Computed values

r2SCAN meta-GGA gives Pd3Cu3Ge2 in R-3m (at 4 GPa) a volume of 13.3 Å³/atom.
r2SCAN meta-GGA gives monoclinic ordered SnS0.5Te0.5 in Cm, monoclinic (-3% uniaxial deformation along [100]) a volume of 28.6 Å³/atom.
PET-OMAD-S (machine-learned potential) predicts that orthorhombic PbGe9 in Imm2, orthorhombic (-3% uniaxial deformation along [100]) has a volume of 24.0 Å³/atom.
PET-OMat-S (machine-learned potential) predicts that tetragonal HfVO4 in I-4m2, tetragonal has a volume of 12.8 Å³/atom.
r2SCAN meta-GGA gives monoclinic InLu3O6 in Pm, monoclinic a volume of 14.1 Å³/atom.
DFT (PBE) gives hexagonal MnS in P63/mmc, hexagonal (under 10 GPa pressure) a volume of 12.9 Å³/atom. In the lab, MnS (F-43m) at ambient pressure shows a volume of 21.95 Å³/atom (diffraction).
DFT (PBEsol) gives HfTiNb2N4 in P2/m (+2% uniaxial strain along [010]) a volume of 10.5 Å³/atom.
r2SCAN meta-GGA predicts that cubic ordered Al0.25In0.75As in P-43m, cubic has a volume of 26.9 Å³/atom.
MACE-MPA-0 (machine-learned potential) gives trigonal PbSiGe2 in P3m1, trigonal (-1% equibiaxial strain in (11-20)) a volume of 26.3 Å³/atom.
PBE+SOC predicts that wurtzite MgTe (under 3 GPa pressure) has a volume of 32.0 Å³/atom. Experiment gives MgTe (P63mc) at ambient pressure a volume of 32.42 Å³/atom (diffraction).
DFT (PBEsol) gives rhombohedral ordered Zr0.4Ti0.6N in R-3m, rhombohedral (+1.5% equibiaxial strain in (0001)) a volume of 10.5 Å³/atom.
PBE+U predicts that Ca2CrP2O9 in P21/m has a volume of 12.3 Å³/atom.
PET-OMat-S (machine-learned potential) predicts that monoclinic SnSi2 in Cm, monoclinic (+1.2% uniaxial deformation along [100]) has a volume of 25.2 Å³/atom.
MACE-MPA-0 (machine-learned potential) predicts that LiLaZn4Ge4 in P4mm has a volume of 19.7 Å³/atom.
PET-OMAD-S (machine-learned potential) predicts that tetragonal perovskite BaTiO3 (under 4 GPa pressure) has a volume of 12.4 Å³/atom. Measurements on BaTiO3 (P4mm) at ambient pressure find a volume of 12.86 Å³/atom (diffraction).
rev-vdW-DF2 predicts that trigonal CoAgNi in P3m1, trigonal (-2.25% uniaxial deformation along [0001]) (remark: doubtful) has a volume of 12.8 Å³/atom.
AM05 gives Si a volume of 20.1 Å³/atom. Experiment gives it a volume of 20.02 Å³/atom (diffraction).
optB88-vdW gives rhombohedral ordered ZnSe0.5Te0.5 in R3m, rhombohedral a volume of 27.0 Å³/atom.
r2SCAN+D3(BJ) gives orthorhombic Al2NP in Ima2, orthorhombic a volume of 14.8 Å³/atom.
PET-OMat-S (machine-learned potential) gives monoclinic MoCrC2Te2 in P2/m, monoclinic a volume of 16.7 Å³/atom.
DFT (PBE) gives HfZrSe4 in I-4m2 (-1.5% uniaxial strain along [001]) a volume of 26.7 Å³/atom.
MACE-MPA-0 (machine-learned potential) predicts that spinel Cr3O4 in Fd-3m, cubic (under 8 GPa pressure) has a volume of 10.7 Å³/atom.
PET-OMAD-S (machine-learned potential) gives tetragonal ordered CuIn0.5Al0.5Te2 in I-4, tetragonal a volume of 28.3 Å³/atom.
PBE+D3(BJ) gives trigonal ordered TiSe1.5Te0.5 in P3m1, trigonal (-0.5% equibiaxial strain in (0001)) a volume of 22.2 Å³/atom.
DFT (PBE) predicts that monoclinic ordered Sn0.5Si0.5O2 in P2, monoclinic has a volume of 15.9 Å³/atom.
DFT (PBE) predicts that orthorhombic RbSmFeS3 in Cmcm, orthorhombic has a volume of 27.0 Å³/atom.
DFT (PBE) gives monoclinic GeSi2N4 in Cc, monoclinic (+0.5% uniaxial deformation along [010]) a volume of 10.4 Å³/atom.
PBE+rVV10L predicts that W2TaSi6 in Fmmm has a volume of 14.0 Å³/atom.
RPBE predicts that monoclinic ScGa2AlO6 in Cm, monoclinic (under 3 GPa pressure) has a volume of 10.7 Å³/atom.
rSCAN predicts that Nb has a volume of 17.9 Å³/atom. In the lab, it shows a volume of 18.56 Å³/atom (diffraction).
DFT (PBE) gives orthorhombic NaInSnO4 in Pmc21, orthorhombic a volume of 13.1 Å³/atom.
DFT (PBEsol) gives orthorhombic MgSnO2 in Pmc21, orthorhombic a volume of 16.9 Å³/atom.